Simulation summary

When Nb<sub>7</sub>Ir<sub>6</sub> (R-3m) is calculated with DFT-PBEsol, the density of states within about 0.4 eV of the Fermi level is 0.851 states/eV per atom, the shear modulus (Hill average) is 128.2 GPa, the Young's modulus (Hill average) is 332.1 GPa, the elastic constant C11 is 477.5 GPa, the elastic constant C12 is 167.1 GPa and the elastic constant C13 is 168.5 GPa. When La substituting for Sr in SrPd2Ga5 (Immm) (1 in 4) is calculated with r2SCAN+SOC, the density of states within about 0.4 eV of the Fermi level is 0.291 states/eV per atom. We ran DFT-r2SCAN on Ag2In2GaSn3 (C222) (remark: doubtful: the k-mesh, or the interpolation on it, may be too coarse) and found that its lattice constant a is 6.177 Å, its lattice constant b is 8.935 Å and its lattice constant c is 6.757 Å. When Ba2InReO6 (Fm-3m) is calculated with DFT-HSE06, the largest spin moment on one atom is 1.627 μB. We ran HISS on a (110)-oriented surface of Ir<sub>3</sub>PtGa<sub>4</sub> (P4/mmm) (4.1 Å film) (remark: doubtful) and found that its density of states within about 0.2 eV of the Fermi level is 0.400 states/eV per atom. When the (110) surface of Ba2MgSeO6 (Fm-3m) (5.6 Å film) is calculated with DFT-r2SCAN, the ionization energy is 5.47 eV. We ran DFT-PBEsol on a neutral H interstitial in Pt3Cu2Al10 (I4/mmm) (30-atom cell) and found that its density of states within about 0.4 eV of the Fermi level is 0.337 states/eV per atom. We ran DFT-HSE06 on silicon on the gallium site in ordered Ga<sub>0.25</sub>Al<sub>0.75</sub>Sb (P3m1) (1 in 4) and found that its substitution energy is 1.68 eV. We ran DFT-HSE06 on a (001)-oriented surface of YCu<sub>3</sub>P<sub>2</sub> (C2/m) (19.0 Å film) (remark: doubtful: it includes the strain energy of another functional's geometry) and found that its surface energy is 0.96 J/m2. When a (100)-oriented surface of CdIn<sub>2</sub>GeAs<sub>4</sub> (I-42m) (6.0 Å film) is calculated with MACE-MPA-0+D3(BJ) (machine-learned potential), the surface energy is 0.89 J/m2. When BiSb<sub>3</sub>Ge<sub>2</sub>O<sub>10</sub> (P1) is calculated with DFT-r2SCAN, the density is 6.268 g/cm³, the mean distance to the nearest neighbour is 1.887 Å, the lattice constant a is 5.210 Å, the lattice constant b is 5.492 Å, the lattice constant c is 8.557 Å and the mean distance from Bi to its 6 nearest neighbours is 2.385 Å. When a (100)-oriented surface of cobalt distannide (I4/mcm) (6.3 Å film) is calculated with GAM, the work function is 3.99 eV. We ran DFT-r2SCAN on SrYAuSe<sub>2</sub>S (Pm) (remark: doubtful: the cell and its end members may not have kept one structure) and found that its energy of mixing from SrYAuSe3 and SrYAuS3 in the P21/m structure is 18.13 meV/atom. When a (110)-oriented surface of VNi (P4/nmm) (10.4 Å film) is calculated with DFT-HSE06, the calculated band gap is 0.00 eV. When the (100) surface of Ba2TiSe4 (I4/mmm) (4.9 Å film) is calculated with DFT-PBEsol, the electron affinity is 3.58 eV. When the (001) surface of LaRhSn2 (Cmcm) (4.6 Å film) is calculated with DFT-HSE06, the calculated band gap is 0.00 eV. We ran DFT (LDA) on a neutral silicon vacancy (5-fold site) in CaCu<sub>4</sub>Si<sub>3</sub> (P4/mmm) (32-atom cell, from the pure elements) (remark: doubtful: it includes the strain energy of another functional's geometry) and found that its formation energy is 2.02 eV. When carbon on the nitrogen site (next to 2 Ga and 2 In) in ordered In<sub>0.2</sub>Ga<sub>0.8</sub>N (Imm2) (1 in 15) is calculated with DD-RSH-CAM, the calculated widest gap near the Fermi level is 1.635 eV, the calculated gap between filled and empty levels is 1.635 eV, the net spin moment of the cell is 1 μB and the largest spin moment on one atom is 0.452 μB. Experimentally, In0.2Ga0.8N (alloy, P63mc) has a band gap of 2.58 eV (film, 51 nm, band-edge photoluminescence peak). When HfTiMo2W2O18 (I4mm) is calculated with DFT-r2SCAN, the calculated band gap is 0.00 eV. We ran r2SCAN+rVV10 on an atomically thin sheet of SnI<sub>2</sub>O<sub>6</sub>F<sub>2</sub> and found that its ionization energy is 7.64 eV. When In<sub>4</sub>SnTe<sub>5</sub> (I4/mmm) is calculated with DFT-HSE06 (remark: doubtful: it includes the strain energy of another functional's geometry), the formation energy is -0.31 eV/atom. When MgCo<sub>4</sub>Ge<sub>6</sub> (I-42m) is calculated with vdW-DF3-opt2, the density of states within about 0.4 eV of the Fermi level is 0.344 states/eV per atom. We ran DFT (LDA) on a neutral Au interstitial in AuSe6Br2 (P-1) (27-atom cell, from the pure elements) (remark: doubtful: it includes the strain energy of another functional's geometry) and found that its formation energy is 0.79 eV. We ran DFT-PBEsol on Ga4TbTi2 (I4/mmm, #139) and found that its density of states within about 0.2 eV of the Fermi level is 1.710 states/eV per atom, its spin polarisation near the Fermi level is -53.42 % and its largest spin moment on one atom is 5.939 μB.